Simulation summary

Calculations on YTaO4 (#115) (at 3 GPa) with DFT (PBEsol) yield a mean atomic volume of 11 Å3/atom. As measured, YTaO4 (P2/c) at ambient pressure has a volume of 12.21 Å³/atom (diffraction).
Calculations on ordered Sn0.75Ge0.25O2 (#65) with SevenNet-l3i5 (machine-learned potential) yield an energy relative to the Immm ordering of -4.469 meV per atom.
Calculations on a sheet of MoReSe4 (on the lattice of MoReS4) with DFT (PBE) yield an electronic DOS in a window of about ±0.2 eV centered on the Fermi energy of 0.384 states/eV per atom.
With GFN1-xTB (tight binding), we obtain for ordered Sn0.25Si0.25Ge0.5 (#122) (uniaxial strain ε = +1% along [001]) an energy relative to the unstrained structure of 0.503 meV per atom and a uniaxial stress (tension positive) of 0.641 GPa.